Within r2SCAN+rVV10, CaAuSi (P63/mmc) is found to have a volume of 22 Å³ per atom.

Within r2SCAN+D4, RhGa3 (Cmcm) is found to have a (ρλ)_max (worst axis) of 18.0 10⁻¹⁶ Ω m² and a plasma frequency anisotropy ωp,max/ωp,mid of 1.1.

ZrSe₂S (P2₁/m) (temperature: 300, bands: hse06, carriers: electrons, doping: 19) was studied in strained cells' levels (r2SCAN, without spin-orbit coupling), where its electron DP constant equals 3.7 eV.

Within r2SCAN+rVV10, CsBrO₃ (R3m) is found to have a volume of 19 Å³ per atom.

Within r2SCAN+rVV10, BaSi₂ (I4₁/amd) is found to have a density ρ of 4.21 g/cm3, an atomization energy per atom of 4.37 eV per atom and a density of states at the Fermi energy of 0.324 per eV per atom. In experiments on BaSi2 (orthorhombic BaSi2 type, Pnma), the density is 3.68 g/cm³.

BiCdSe₂I (C2/m) was studied in vdW-DF3-opt2, where its density ρ equals 6.91 g/cm3 and its decomposition energy (negative if stable) equals 8 meV atom⁻¹.

Within r²SCAN, KBaScF₆ (P3) is found to have a high-frequency dielectric constant ε∞ of 2.34, a lowest zone-centre optical mode frequency of 82 cm-1, a highest zone-centre vibrational frequency including the LO shift of 569 cm-1 and an average polar-mode frequency ⟨ω⟩ of 137 cm-1.

Within GGA-PBEsol, LaCoIn₅ (P4/mmm) is found to have an Allen–Dynes logarithmic average frequency of 12.1 meV and a λ⟨ω²⟩ of 43 meV².

Within HSE, KAg₃O₂ (Fd3̄m) is found to have a theoretical smallest direct gap of 1.28 eV.

KNaCa₂(CO₃)₂F₂ (P3̄m1) was studied in HSE06, of the electrons alone, at long wavelengths, where its birefringence Δn equals 0.103 and its refractive index (RI) equals 1.444.

Within r2SCAN, of the electrons alone, at long wavelengths, claudetite (As₂O₃) is found to have a birefringence Δn of 0.122 and a refractive index (RI) of 1.938. In experiments on As2O3 (P21/c), the size of the birefringence is 0.14 (claudetite, greatest minus least index) and the refractive index is 1.92 (claudetite, at 589 nm, anisotropic crystal).

Within r2SCAN+rVV10, Ga₄SnS₄ (I4̄) is found to have a density ρ of 4.14 g/cm3, a decomposition energy (negative if stable) of 99 meV atom⁻¹ and an atomization energy per atom of 3.69 eV per atom.

Within r²SCAN, Sr₆N₂Te₃ (I4/mmm) is found to have an E_f of -1.4 eV per atom.

TlSnS (P3̄m1) was studied in r2SCAN+rVV10, where its density ρ equals 5.88 g/cm3, its decomposition energy (negative if stable) equals 114 meV atom⁻¹ and its atomization energy per atom equals 3.24 eV per atom.

Within r2SCAN+D4, Bi2S3 (P63mc) is found to have an E_f of -0.4 eV per atom. In the lab, Bi2S3 (Pnma) shows a formation enthalpy of -143.1 kJ/mol, or -0.2966 eV/atom (298 K, tabulated standard enthalpy of formation).

TaCrH₃ (P4/nmm) was studied in r²SCAN, where its magnetic moment per atom equals 0.0 μ_B/atom.